formula & space group & system & method & remark & volume [Å³/atom] & measured \\
\hline
rhombohedral V2Mo11Co13 & R-3m & - & DFT-PBE & - & 13 & - \\
CdHgI4 & C2/m & - & PBE+D3(BJ) & - & 36 & - \\
hexagonal CdZnPb & P-6m2 & at 8 GPa & PET-OMat-S (machine-learned potential) & - & 21 & - \\
Cu2Cl3 & R-3c & - & PET-OMAD-S (machine-learned potential) & - & 17 & - \\
Mg2AsI & R3m & -3% biaxial strain in the (0001) plane & DFT (LDA) & - & 29 & - \\
MgAl2TiO6 & P4/mmm & - & MACE-MPA-0 (machine-learned potential) & - & 10 & - \\
tetragonal Fe2SSe & P4mm & - & DFT (LDA) & - & 16 & - \\
anatase HfO2 & I41/amd & - & AM05 & - & 14 & HfO2 (P21/c): volume 11.53 Å³/atom (diffraction) \\
YAlO3 & Cc & - & DFT-PBE & - & 15 & YAlO3 (P63/mmc): volume 12.34 Å³/atom (diffraction) \\
orthorhombic ZrSe2 & Pca2_1 & - & GFN1-xTB (tight binding) & - & 23 & - \\
tetragonal Be12Ta & I4/mmm & - & DFT-PBEsol & - & 9 & - \\
A15 V3Ga & - & at 8 GPa & MACE-MPA-0 (machine-learned potential) & - & 13 & - \\
InNa3Se2 & Pmmm & - & PET-OMAD-S (machine-learned potential) & - & 31 & - \\
monoclinic Hf3Zr3CN5 & Cm & +2% uniaxial strain along [100] & PET-MAD-S 1.6 (machine-learned potential) & - & 12 & - \\
TiCr3Al2C2 & P3m1 & - & DFT-PBEsol & - & 11 & - \\
tetragonal Fe2Pt3Ni3 & P-4m2 & - & EAM (force field) & - & 12 & - \\
orthorhombic PdTe2 & Pbca & - & rev-vdW-DF2 & - & 24 & PdTe2 (P-3m1): volume 23.90 Å³/atom (113 K, diffraction) \\
trigonal Al2NP & P3m1 & +1.2% biaxial strain in the (10-10) plane & DFT-PBEsol & - & 15 & - \\
trigonal InGa3As2Sb2 & P3m1 & +2.4% biaxial strain in the (0001) plane & PW91 & - & 29 & - \\
tetragonal ZnIn2S4 & I-4 & - & PBE+D3 & - & 24 & ZnIn2S4 (R3m): volume 22.65 Å³/atom (diffraction) \\
CrVO4-type PVO4 & - & spins ferromagnetic & DFT-PBEsol & - & 11 & PVO4 (Cmcm): volume 10.65 Å³/atom (diffraction) \\
orthorhombic Ir2NiCuAl4 & Cmmm & -1.2% uniaxial strain along [010] & DFT (LDA) & - & 13 & - \\
monoclinic LuTiO3Cl & C2/m & +1.6% biaxial strain in the (010) plane & PET-MAD-S 1.6 (machine-learned potential) & - & 15 & - \\
hexagonal AuC6 & P6/mmm & - & r²SCAN+SOC & doubtful: it relaxed to a cell whose proportions differ from the given one's by over 8% & 14 & - \\